First-principles data

crystal; symmetry; system; expt.; method; remark; result
Cs2GeClBr3; Immm; -1% biaxial strain in the (001) plane; -; DFT-r2SCAN; -; "orientationally averaged effective hole mass (harmonic average) 0.177 m0; E_strained − E_unstrained 1.235 meV/atom; average in-plane normal stress (+ tensile, − compressive) -0.490 GPa"
RbAlAsH; P63mc; -; -; HLE17; -; orientationally averaged effective hole mass (harmonic average) 0.387 m0
lithium disulfide; P6_3/mmc; +4.5% isotropic strain within the (0001) plane; -; TPSS; -; orientationally averaged effective hole mass (harmonic average) 0.905 m0
ScSb3Se4Te2; -; 2D form, uniaxial strain of +3% in the sheet plane, transverse to the shortest primitive vector, no Poisson relaxation; -; DFT (LDA); -; orientationally averaged effective hole mass (harmonic average) 0.614 m0
MgLa2SiO6; R-3; -; -; PBEsol+D3; -; orientationally averaged effective hole mass (harmonic average) 1.727 m0
C12H8AgN5O3; C2; pressure: 1.5 GPa; -; r2SCAN+D3(BJ); doubtful; orientationally averaged effective hole mass (harmonic average) 3.971 m0
BiCuO2; R-3m; -; -; DFT-r2SCAN; -; "orientationally averaged effective hole mass (harmonic average) 1.255 m0; G_Hill 20.47 GPa; VRH Young's modulus 57.80 GPa; stiffness matrix element C11 140.7 GPa; stiffness matrix element C12 72.01 GPa"
scheelite lutetium niobate; I4_1/a; +2.4% isotropic strain within the (001) plane; -; DFT-r2SCAN; doubtful; orientationally averaged effective hole mass (harmonic average) 2.139 m0
C8H18N2O4; C2/m; pressure: 4 GPa; -; GLLB-SC; -; orientationally averaged effective hole mass (harmonic average) 1.503 m0
CaZn2O3; I-4m2; -; -; DFT-r2SCAN; doubtful; orientationally averaged effective hole mass (harmonic average) 2.014 m0
chalcopyrite copper aluminum ditelluride; -; -1.5% isotropic strain within the (001) plane; -; DFT-r2SCAN; -; "orientationally averaged effective hole mass (harmonic average) 0.296 m0; E_strained − E_unstrained 2.989 meV/atom; average in-plane normal stress (+ tensile, − compressive) -1.212 GPa"
WS2; P-6m2; -; WS2 (single layer, P63/mmc): hole mass = 0.39 m_e (monolayer, film, 300 K, parabolic fit of ARPES bands); rVV10; -; orientationally averaged effective hole mass (harmonic average) 0.873 m0
CaBi2SiO6; R3; -; -; DFT-r2SCAN; -; orientationally averaged effective hole mass (harmonic average) 1.966 m0
C26H18N4Ni; Cmc21; at 3 GPa; -; DFT-r2SCAN; -; orientationally averaged effective hole mass (harmonic average) 2.291 m0
Cs3NaSe4; Immm; constrained to the Cs3NaTe4 lattice; -; AM05; -; orientationally averaged effective hole mass (harmonic average) 1.800 m0
Pb3MoO6; C2/m; -; -; WC; -; orientationally averaged effective hole mass (harmonic average) 0.595 m0
Na2ZnSiSe4; I-4; pressure: 4 GPa; -; TASK; -; orientationally averaged effective hole mass (harmonic average) 0.632 m0
BeAg2SiS4; P1; -; -; DFT-PBEsol; -; "orientationally averaged effective hole mass (harmonic average) 1.364 m0; total-energy difference E − E(ordered I-4) 35.31 meV/atom"
LuAP; R3m; -; -; DFT-PBEsol; -; "orientationally averaged effective hole mass (harmonic average) 0.862 m0; median energy of optical transitions 8.652 eV"
C9Fe3O9Te2; P-1; pressure: 0.5 GPa; -; rMS-RPBEl; doubtful; orientationally averaged effective hole mass (harmonic average) 3.857 m0
BaBe2ZnB2O6F2; P-3; -; -; DFT-r2SCAN; doubtful; orientationally averaged effective hole mass (harmonic average) 2.156 m0
C2H6S2; P2_12_12_1; shear strain of +4.5% between the [100] and [010] directions; -; rVV10; -; "orientationally averaged effective hole mass (harmonic average) 4.155 m0; E_strained − E_unstrained 0.415 meV/atom; shearing stress (τ) 0.262 GPa"
molybdenum diselenide; P-6m2; pressure: 1.5 GPa; MoSe2 (phase not stated): hole mass = 0.67 m_e (monolayer, spin-resolved, lighter of two spin-split valence bands); DFT (LDA); -; "orientationally averaged effective hole mass (harmonic average) 1.282 m0; median energy of optical transitions 3.743 eV"
Na2BaSrB2O6; Cm; -; -; DFT-HSE06; doubtful; orientationally averaged effective hole mass (harmonic average) 2.439 m0